Calculated properties

DFT-HSE06 run on h-BN-type MgO finished: calculated smallest direct gap = 4.982 eV; vs expt.: MgO (Fm-3m): band gap 7.7 eV (approximate)
DFT-PBEsol run on w-BN (P63mc) finished: calculated smallest direct gap = 8.213 eV; vs expt.: BN (hexagonal (layered), P63/mmc): smallest direct gap 6.42 eV (film, 300 K, photocurrent excitation spectroscopy)
DFT-HSE06 run on KB2NbO6 (R-3) finished: calculated smallest direct gap = 4.327 eV
HSE06+D3 run on 1T-PtS2 (P-3m1), +1.5% biaxial strain in the (10-10) plane finished: calculated smallest direct gap = 1.699 eV
DFT-HSE06 run on MgHgTe2 (Pmn2_1), at p = 1 GPa finished: calculated smallest direct gap = 1.405 eV
DSH run on Sn2BO3Br (P321) finished: calculated smallest direct gap = 4.205 eV
DFT-r2SCAN run on Sr5MgS6 (C2/m), +2.4% [010] uniaxial strain, lateral dimensions fixed finished: calculated smallest direct gap = 3.453 eV
DFT-HSE06 run on ZrSiC2 (P3m1), +2.4% equibiaxial strain in (0001), other strain components zero finished: calculated smallest direct gap = 1.684 eV
DD-RSH-CAM run on Y2ScInN4 (Pmmm), at p = 5 GPa finished: calculated smallest direct gap = 1.732 eV
DFT-PBEsol run on Zr2N2O (I4/mmm), +1.6% biaxial strain in the (001) plane finished: calculated smallest direct gap = 1.716 eV
DFT-HSE06 run on YInSc2Al2N6 (Cm) finished: calculated smallest direct gap = 2.616 eV
TASK run on Cd3ZnS2Te2 (P3m1), at p = 6 GPa finished: calculated smallest direct gap = 1.462 eV